DFT results

ZnS (zinc sulphide) in #156
functional: PET-OMAD-S+D3(BJ) (machine-learned potential)
remark: without LO-TO splitting
highest zone-center phonon: 352 cm⁻¹
experimental value: ZnS (F-43m): highest zone-centre phonon 277 cm⁻¹ (Raman scattering at room temperature)

GaVF6 in #148, on the lattice of NiGaF6
functional: PBEsol+DMFT
largest lasting moment of a d shell in the paramagnet: 1.969 μB
largest instantaneous moment of a d shell: 2.083 μB

MgLi2GeTe4 in #82, +1% biaxial strain in the (001) plane
functional: PBEsol
static dielectric constant: 9.4

Sn3SiO8 in #148
functional: PBEsol
lowest optical phonon at the zone centre (negative if imaginary): 87.71 cm⁻¹
mean electronic relative permittivity: 5.267
long-wavelength refractive index (mean over directions): 2.295

cubic Th3P4-type titanium(IV) nitride
functional: HSE06
calculated band gap: 1.06 eV
experimental value: Ti3N4 (phase not stated): optical gap 0.93 eV

InBiNa2S4 in #10
functional: SevenNet-0 (machine-learned potential)
bulk modulus: 43 GPa

C15 Co2Nb
functional: PBEsol
volume: 12.2 Å³ per atom
experimental value: volume 12.95 Å³/atom (diffraction)

VTi2C2N in #12
functional: r2SCAN
volume: 9.5 Å³ per atom

B2 CoGa in Pm-3m, +1% uniaxial strain along [001]
functional: PET-OMAD-S (machine-learned potential)
lowest optical phonon at the zone centre (negative if imaginary): 235.8 cm⁻¹

Al2Ga2Cd3ZnCa2 in #5
functional: WC
volume: 21.0 Å³ per atom

LuAt3 in #63, on the lattice of LaAt3
functional: r2SCAN+D3(BJ)
remark: without LO-TO splitting
highest zone-center phonon: 115 cm⁻¹

VNbF6 in #139, +1.5% biaxial strain in the (001) plane
functional: PBEsol
magnetic moment: 0.00 μB per atom

L12 Pt3V, +1.5% uniaxial strain along [001]
functional: PBEsol+DMFT
largest lasting moment of a d shell in the paramagnet: 1.371 μB
largest instantaneous moment of a d shell: 2.219 μB
mass enhancement of the quasiparticles: 2.128

AuNbTi2 in #225
functional: SevenNet-0 (machine-learned potential)
longitudinal speed of sound in a polycrystal: 4.095 km/s
transverse speed of sound in a polycrystal: 0.624 km/s
elastic Debye temperature: 82.40 K

Ca2Pb3O8 in C2/m, at 5 GPa
functional: HISS
calculated smallest direct gap: 3.470 eV

CoCeGe3 in #107
functional: r2SCAN
volume: 17.8 Å³ per atom
experimental value: volume 18.34 Å³/atom (diffraction)

CoNiIr4 in P4/mmm
functional: LDA
magnetic moment: 0.19 μB per atom

AlNi2Mg in #123, +1.5% uniaxial strain along [110]
functional: MACE-MPA-0 (machine-learned potential)
energy relative to the unstrained cell: 1.185 meV/atom
uniaxial stress, positive in tension: 1.956 GPa

Li3NbO4 (lithium orthoniobate) in #139, at 3 GPa
functional: PBEsol
remark: doubtful
mean electronic relative permittivity: 4.967
long-wavelength refractive index (mean over directions): 2.229

MgSnN2 (magnesium tin nitride) in #122, -1% uniaxial strain along [100]
functional: DSH
calculated band gap: 2.44 eV
experimental value: unstrained MgSnN2 (alloy, Fm-3m): band gap 2.3 eV

Sn3GaAu4Mg4 in #215
functional: MACE-MPA-0 (machine-learned potential)
longitudinal speed of sound in a polycrystal: 3.405 km/s
transverse speed of sound in a polycrystal: 1.671 km/s
elastic Debye temperature: 198.1 K

Ni5Co in #123, +1.6% uniaxial strain along [110]
functional: HSE03
remark: doubtful: the cell isn't fully relaxed
volume: 11.3 Å³ per atom

HgCdSeTe in #6, -0.8% uniaxial strain along [001]
functional: r2SCAN
remark: without LO-TO splitting
highest zone-center phonon: 173 cm⁻¹

Au2GeS3 in #9
functional: HISS+SOC
calculated band gap: 1.90 eV